First-principles data

| Compound | Symmetry | System | Theory | Remark | Volume [Å³ per atom] | experimental value |
|---|---|---|---|---|---|---|
| NbCo6Al5 | Cmmm | - | GGA-PBEsol | - | 11.8 | - |
| orthorhombic B₂La₂N₂PdRh | C222, #21 | - | GGA-PBEsol | doubtful: it relaxed to a cell whose proportions differ from the given one's by over 8% | 13.9 | - |
| MnP-type AsMo | Pnma, #62 | biaxially strained by +2% in the (001) plane | r²SCAN | - | 16.6 | - |
| rhombohedral CsNa₂P | R3̄m, #166 | - | PET-OMat-S (machine-learned potential) | - | 33.8 | - |
| hexagonal In₂Lu₆Pd | P6̄2m, #189 | - | PET-OMat-S (machine-learned potential) | - | 26.2 | - |
| L12 Pd₃V | - | - | GGA-PBEsol | - | 14.2 | Pd3V (I4/mmm): volume = 14.34 Å³/atom (diffraction) |
| monoclinic CoPdPtY₄ | P2/m, #10 | - | r²SCAN | - | 22.7 | - |
| cubic Cl₃KMn | Pm3̄m, #221 | under 1 GPa | r²SCAN | - | 24.3 | - |
| cubic Cd₃PbS₄ | Pm3̄m, #221 | - | HSE | - | 21.9 | - |
| monoclinic Fe₂NiPd₈ | C2/m, #12 | - | r²SCAN | - | 14.3 | - |
| orthorhombic AlAsGaN | Pmm2, #25 | ordering with Pmm2 symmetry, 67% of pairs unlike | MS0 | - | 16.2 | - |
| hcp Al | P6₃/mmc, #194 | -1.6% strain applied along the [0001] axis | r2SCAN+D3(BJ) | doubtful: the k-mesh, or the interpolation on it, may be too coarse | 15.5 | unstrained Al (Fm-3m): volume = 16.60 Å³/atom (diffraction) |
| In2B2PAs3 | Cm | +0.75% biaxial strain in the (010) plane | PET-OMAD-S (machine-learned potential) | - | 19.6 | - |
| trigonal HgSeSi | P3m1, #156 | under 3 GPa | PET-MAD-S 1.6 (machine-learned potential) | doubtful: it relaxed to a cell whose proportions differ from the given one's by over 8% | 21.9 | - |
| Sc2TeN | P4/mmm | - | GGA-PBEsol | - | 18.5 | - |
| tetragonal Ga₄Pd₃RuSr₂ | P4̄m2, #115 | - | GGA-PBEsol | - | 19.3 | - |